[SevenNet-l3i5 (machine-learned potential)] InO3Sc [R32]: elastic constant C44 = 65.43 GPa, Poisson's ratio (Hill average) = 0.326, longitudinal speed of sound in a polycrystal = 6.752 km/s, transverse speed of sound in a polycrystal = 3.434 km/s, elastic Debye temperature = 492.0 K
[PBE+D3] rhombohedral Sb2Se3 [R-3m]: elastic constant C44 = 21.31 GPa
[MACE-MPA-0 (machine-learned potential)] LaScMn2O6 [P-3m1]: elastic constant C44 = 82.23 GPa
[PET-OMat-S (machine-learned potential)] Hf2GeSiSe2 [P-4m2]: elastic constant C44 = 74.19 GPa
[PET-OMat-S (machine-learned potential)] Al4As6GaIn [P3m1]: elastic constant C44 = 31.94 GPa
[EAM (force field)] Ag2CuMo2 [I4mm] (remark: doubtful: it relaxed to a cell whose proportions differ from the given one's by over 8%): elastic constant C44 = 60.18 GPa
[SevenNet-l3i5 (machine-learned potential)] MgSiN2 [P3m1]: elastic constant C44 = 46.77 GPa, Poisson's ratio (Hill average) = 0.317, longitudinal speed of sound in a polycrystal = 9.151 km/s, transverse speed of sound in a polycrystal = 4.739 km/s, elastic Debye temperature = 705.7 K [experiment: MgSiN2 (Pna21): Poisson's ratio 0.246 (powder), longitudinal speed of sound 10.33 km/s (polycrystal), transverse speed of sound 5.99 km/s (polycrystal), Debye temperature 900 K (polycrystal, from elastic constants)]
[DFT (r2SCAN)] face-centered cubic Y: elastic constant C44 = 27.58 GPa
[SevenNet-l3i5 (machine-learned potential)] Ga3Te2S [P-3m1]: elastic constant C44 = 19.87 GPa, Poisson's ratio (Hill average) = 0.347, longitudinal speed of sound in a polycrystal = 3.380 km/s, transverse speed of sound in a polycrystal = 1.637 km/s, elastic Debye temperature = 190.2 K
[SevenNet-l3i5 (machine-learned potential)] Hg2MgS3 [P3m1]: elastic constant C44 = 13.13 GPa, Poisson's ratio (Hill average) = 0.360, longitudinal speed of sound in a polycrystal = 3.485 km/s, transverse speed of sound in a polycrystal = 1.629 km/s, elastic Debye temperature = 184.9 K
[PET-OMat-S (machine-learned potential)] HfO6Ti5 [P-6]: elastic constant C44 = 163.2 GPa, Poisson's ratio (Hill average) = 0.228, longitudinal speed of sound in a polycrystal = 7.865 km/s, transverse speed of sound in a polycrystal = 4.667 km/s, elastic Debye temperature = 694.5 K
[MACE-MPA-0 (machine-learned potential)] MnCoNi6 [P4/mmm]: elastic constant C44 = 127.9 GPa